Computed values

- Co$_3$Mo (space group #139): RPA@PBEsol (remark: doubtful: it includes the strain energy of another functional's geometry) formation energy from the elements 0.1 eV atom⁻¹ [experimental value: Co3Mo (P63/mmc): formation enthalpy -21.2 kJ/mol (298 K, solid-electrolyte emf data)]
- N$_6$Nb$_4$VZr (space group #146): PET-OMat-S (machine-learned potential) formation energy from the elements -1.2 eV atom⁻¹
- Cl$_4$Cs$_2$I$_2$Sn (space group #139): HSE formation energy from the elements -1.4 eV atom⁻¹
- Al$_2$Ru$_4$TaTi (space group #123): GGA-PBEsol formation energy from the elements -0.7 eV atom⁻¹
- PtSnTe$_4$ (space group #74): LAK (remark: doubtful: it includes the strain energy of another functional's geometry) formation energy from the elements -0.2 eV atom⁻¹
- RhCd2 (space group P4/mmm): AM05 formation energy from the elements -0.1 eV atom⁻¹
- C$_3$NbTa$_5$ (space group #156): r²SCAN formation energy from the elements -0.7 eV atom⁻¹
- Br$_3$Cs$_2$F$_3$KMo (space group #42): LDA (remark: doubtful: it includes the strain energy of another functional's geometry) formation energy from the elements -2.1 eV atom⁻¹
- Al$_3$BMo$_8$ (space group #89): LDA formation energy from the elements 0.0 eV atom⁻¹
- BeGePAs (space group Cc): PET-OMAD-S+D3(BJ) (machine-learned potential) formation energy from the elements -0.2 eV atom⁻¹
- GeSi$_3$ (space group #67): HSE formation energy from the elements 0.1 eV atom⁻¹
- MoO$_4$Sr (space group #63): GGA-PBEsol formation energy from the elements -2.6 eV atom⁻¹ [experimental value: MoO4Sr (I41/a): formation enthalpy -1561.1 kJ/mol (298 K)]
- Co$_4$Ga$_6$NiPt (space group #139): AM05 (remark: doubtful: it includes the strain energy of another functional's geometry) formation energy from the elements -0.4 eV atom⁻¹
- Zn5S2Se3 (space group Imm2): PET-MAD-S 1.6 (machine-learned potential) formation energy from the elements -0.9 eV atom⁻¹
- AsIn$_2$O$_8$V (space group #38): optB88-vdW (remark: doubtful: it includes the strain energy of another functional's geometry) formation energy from the elements -1.8 eV atom⁻¹
- AlBaIn$_3$ (space group #107): GGA-PBEsol formation energy from the elements -0.4 eV atom⁻¹
- AgCsSe (space group #194): GGA-PBEsol formation energy from the elements -0.7 eV atom⁻¹
- Li$_2$Se$_4$SnTh (space group #10): rVV10 formation energy from the elements -1.2 eV atom⁻¹
- SnTi (space group #194): SOGGA (remark: doubtful: it relaxed to a cell whose proportions differ from the given one's by over 8%) formation energy from the elements -0.2 eV atom⁻¹
- Hg$_3$Se$_2$Te (space group #44): r²SCAN formation energy from the elements -0.2 eV atom⁻¹
- C$_3$FLa$_2$NaO$_9$ (space group #187): SevenNet-l3i5 (machine-learned potential) formation energy from the elements -2.4 eV atom⁻¹
- Ti3Zn2Si (space group P4/mmm): SevenNet-0 (machine-learned potential) formation energy from the elements -0.5 eV atom⁻¹
- BrGa$_2$IS$_2$ (space group #25): PET-OMat-S+D3(BJ) (machine-learned potential) formation energy from the elements -0.7 eV atom⁻¹
- MgSSeZn (space group #115): WC (remark: doubtful: it includes the strain energy of another functional's geometry) formation energy from the elements -1.0 eV atom⁻¹